First-principles data

Sm2RhGe3(20-21) surface [P6/mmm, no. 191]
functional: r2SCAN meta-GGA
γ_surf: 1.0 J m-2

NaInS2 [Pna21, no. 33]
functional: DD-r²SCANH with spin-orbit coupling
calculated VBM–CBM gap: 4.0 eV
expt.: NaInS2 (R-3m): band gap 2.3 eV

CaAu [Cmcm, no. 63]
functional: r2SCAN meta-GGA
cell volume per atom: 25 Å^3/atom

Be16Ge15SbAs32 [P-4]
functional: r²SCANh
E_form: -0.2 eV/atom

cesium superoxide [C2/m, no. 12]
functional: r2SCAN meta-GGA
bulk modulus B0: 20 GPa

LuAg2GaAl8S16 [I-4m2, no. 119]
functional: HSE06 hybrid DFT
cell volume per atom: 23 Å^3/atom

Ta7Nb5 [Cmmm]
functional: r2SCAN meta-GGA
net spin moment: 0.0 Bohr magnetons per atom

Ba2LuBiO6 [R-3, no. 148]
functional: r2SCAN meta-GGA
cell volume per atom: 16 Å^3/atom

ZrSnO3 [R-3]
functional: r²SCAN+rVV10
net spin moment: 0.0 Bohr magnetons per atom

Y2GeTe4 [Fd-3m, no. 227]
functional: r²SCAN+rVV10
E_form: -1.1 eV/atom

chalcopyrite copper gallium sulfide
functional: HSE06+D3
calculated direct gap Eg^dir: 2.34 eV
calculated band gap including spin-orbit coupling: 2.33 eV
crystallographic density Dx: 4.50 g/cm3
energy relative to competing phases: -100 meV/atom
expt.: band gap 2.4 eV, band gap 2.43 eV (chalcopyrite), density 4.35 g/cm³ (chalcopyrite)

Pd2SnTe [P-6m2], (10-11) surface
functional: r²SCAN+rVV10
γ_surf: 1.0 J m-2

VMoO2 [Pc]
functional: r²SCAN+U
net spin moment: 0.0 Bohr magnetons per atom

CdSb4Te7 [P-3m1]
functional: HSE06 hybrid DFT
calculated VBM–CBM gap: 0.3 eV

La2Te5 [Cmcm, no. 63]
functional: r²SCAN+D4
net spin moment: 0.0 Bohr magnetons per atom

La3InO6 [R-3, no. 148]
functional: r2SCAN meta-GGA
cell volume per atom: 17 Å^3/atom